Computed values

Within r²SCAN, Ru$_{16}$AuSi$_{15}$ in Fm$\bar{3}$m is found to have a shear modulus of 99 GPa and a Young's modulus of 264 GPa.
Within r²SCAN, α-ThC2 in C2/c is found to have a shear modulus of 52 GPa and a Young's modulus of 136 GPa.
Within r²SCAN, LaHgGa in P-6m2 is found to have a shear modulus of 37 GPa and a Young's modulus of 93 GPa.
Within r2SCAN+rVV10, Hg8Bi in C2/m is found to have a shear modulus of 6 GPa and a Young's modulus of 17 GPa.
Within r²SCAN, AuHf8Ti15O48 in Cm is found to have a shear modulus of 71 GPa and a Young's modulus of 188 GPa.
Within r²SCAN, MnFe$_{4}$Ga in P$\bar{1}$ is found to have a shear modulus of 67 GPa and a Young's modulus of 172 GPa.
CsAsSe$_{3}$ in P2$_{1}$ was studied in r²SCAN, where its shear modulus equals 7 GPa and its Young's modulus equals 19 GPa.
Within r²SCAN, MnPd$_{5}$Ge in P4/mmm is found to have a shear modulus of 58 GPa and a Young's modulus of 155 GPa.
Sc3ZrN4 in Cmmm was studied in r²SCAN, where its shear modulus equals 175 GPa and its Young's modulus equals 417 GPa.
Within r²SCAN, UZr$_{2}$N$_{3}$ in C2/m is found to have a shear modulus of 122 GPa and a Young's modulus of 311 GPa.
Within r²SCAN, La$_{5}$CuAg$_{4}$ in P4/mmm is found to have a shear modulus of 19 GPa and a Young's modulus of 50 GPa.
scandium pyrosilicate in P2$_{1}$/m was studied in r2SCAN+rVV10, where its shear modulus equals 80 GPa and its Young's modulus equals 199 GPa. Experiment gives Sc2Si2O7 (beta (type C), C2/m) a Young's modulus of 229 GPa (ceramic, 300 K, nanoindentation).
Within r²SCAN, SmCo9Si4 in #140 is found to have a shear modulus of 77 GPa and a Young's modulus of 205 GPa.
PtIn$_{6}$Ge$_{2}$O$_{9}$ in Fm$\bar{3}$m was studied in r²SCAN, where its shear modulus equals 56 GPa and its Young's modulus equals 149 GPa.
Within r2SCAN+rVV10, Tb$_{2}$Pt$_{6}$Al in C2/m is found to have a shear modulus of 60 GPa and a Young's modulus of 162 GPa.
Within r²SCAN, CaMn7O12 in Im-3 is found to have a shear modulus of 91 GPa and a Young's modulus of 238 GPa.
CeNiGe in P6$_{3}$/mmc was studied in r²SCAN, where its shear modulus equals 37 GPa and its Young's modulus equals 98 GPa.
Within r2SCAN+U, CuMn$_{6}$(P$_{3}$O$_{10}$)(P$_{2}$O$_{7}$)$_{2}$ in P2$_{1}$/m is found to have a shear modulus of 25 GPa and a Young's modulus of 70 GPa.
Within r²SCAN, MgFeSn4 in I4/mcm is found to have a shear modulus of 37 GPa and a Young's modulus of 91 GPa.
CaCo15(CO3)16 in R-3 was studied in r2SCAN+U, where its shear modulus equals 58 GPa and its Young's modulus equals 151 GPa.
Within r²SCAN, FeNi$_{12}$Sn$_{3}$ in P4/mmm is found to have a shear modulus of 91 GPa and a Young's modulus of 234 GPa.
Cu in Fm-3m was studied in r²SCAN, where its shear modulus equals 58 GPa and its Young's modulus equals 155 GPa. In the lab, it shows a shear modulus of 48.3 GPa (293 K, isotropic aggregate) and a Young's modulus of 120 GPa (293 K, soft).
Within r²SCAN, Pt$_{31}$MoS$_{32}$ in Imm2 is found to have a shear modulus of 34 GPa and a Young's modulus of 95 GPa.
Ta$_{2}$Mo$_{2}$C$_{3}$ in C2/m was studied in r²SCAN, where its shear modulus equals 143 GPa and its Young's modulus equals 360 GPa.